DFT results

Task: estimate the r²SCAN result for Hf₂BI in P6₃/mmc, hexagonal.
Answer: formation energy -0.63 eV per atom

Q: What does r²SCAN give for NaTiS2 in R-3m?
A: The density is 3.11 g/cm³, the energy above competing phases is 40 meV/atom and the cohesive energy is 4.47 eV/atom.

Q: What does vdW-DF-cx give for 3R-niobium(IV) selenide?
A: The volume is 21.3 Å³ per atom.
Experimentally, it has a volume of 21.62 Å³/atom (diffraction).

Task: estimate the PBEsol result for β-tin germanium in I4₁/amd, tetragonal.
Answer: formation energy 0.17 eV per atom

Q: What does r²SCAN give for strontium lanthanum vanadium oxide (Sr₂LaVO₆) in Cmc2₁, orthorhombic (NSP calculation)?
A: The formation energy is -3.25 eV per atom.

Task: estimate the r²SCAN result for strontium zirconium ruthenium oxide (Sr₄ZrRu₃O₁₂) in P2₁/c, monoclinic (remark: the magnetic order is undecided).
Answer: largest atomic moment 1.15 μB, magnetisation 0.28 T, size of the spin polarisation at Fermi level 100 % and lead of parallel spins over the best other order 0.0 meV per magnetic atom

Q: What does diffusion Monte Carlo on cohesion (with LDA's fixed nodes) give for BaBePH in P3m1, trigonal?
A: The cohesive energy by diffusion Monte Carlo is 3.53 eV per atom.

Task: estimate the r²SCAN result for NaAuO₂ (sodium aurate) in Pmma, orthorhombic.
Answer: formation energy -0.85 eV per atom

Task: estimate the PBE result for intermetallic K₂Ca₃Bi₃ in P6₃/mcm, hexagonal.
Answer: volume 36.8 Å³ per atom

Task: estimate the PBE result for Y2Cu6Be11 in R-3m.
Answer: shear modulus 77 GPa and Young's modulus 188 GPa

Task: estimate the r²SCAN result for Hf₂NbB₄N in P6₃/mmc, hexagonal.
Answer: shear modulus 221 GPa and Young's modulus 524 GPa

Q: What does r2SCAN+U give for cobalt iron gallium oxide (CoFe₄GaO₈) in R3m, rhombohedral?
A: The formation energy is -1.70 eV per atom.

Q: What does HSE06 give for calcium beryllium vanadium nitride (CaBeVN₃) in P2₁, monoclinic?
A: The volume is 11.2 Å³ per atom.

Task: estimate the PBE result for Li₂TiO₃ (lithium metatitanate) in Cc, monoclinic.
Answer: magnetic moment 0.00 μB per atom

Q: What does r²SCAN give for rubidium barium sulfide (Rb₄BaS₃) in Imm2, orthorhombic (NSP calculation)?
A: The volume is 42.2 Å³ per atom.

Q: What does r²SCAN give for KSb(PO₄)₂ in R-3m, rhombohedral?
A: The magnetic moment is 0.00 μB per atom.

Q: What does GW (G0W0@r2SCAN) give for lithium vanadium sulfide (Li₃VS₄) in Pmn2₁, orthorhombic (start: r²SCAN)?
A: The calculated band gap is 3.21 eV.

Task: estimate the r²SCAN result for Mn3Fe5Co8 in Pm-3m.
Answer: volume 11.5 Å³ per atom

Q: What does r²SCAN give for GdHfTa3C5 in R3m?
A: The formation energy is -0.73 eV per atom.

Q: What does r²SCAN give for Na6TiI8 in Fm-3m?
A: The calculated band gap is 1.08 eV.

Task: estimate the r²SCAN result for GdCo2Ni4Si4 in Amm2.
Answer: volume 12.4 Å³ per atom

Q: What does r2SCAN+U give for rubidium iron fluoride (RbFe₂F₆) in Imm2, orthorhombic?
A: The calculated least direct gap is 3.11 eV.

Task: estimate the r2SCAN+U result for iron vanadium fluoride (Fe₂VF₆) in C2/m, monoclinic.
Answer: formation energy -2.65 eV per atom

Task: estimate the PBE result for Gd₂MoO₄N in P-1, triclinic.
Answer: largest atomic moment 6.80 μB, magnetisation 0.00 T and lead of parallel spins over the best other order -6 meV per magnetic atom